Computed values

## trigonal Sc₂NbC₂ (P3m1, #156)
r²SCAN+rVV10, from the Fermi surface results
average plasma frequency: 2.72 eV

## perovskite KMgF3 (Pm-3m)
a learned potential, at 300 K with vibrations, on a structure that the potential relaxed and DFT didn't results
vibrationally corrected equilibrium volume at 300 K (machine learning interatomic potential): 12.68 Å^3/atom
measured: volume 12.67 Å³/atom (diffraction)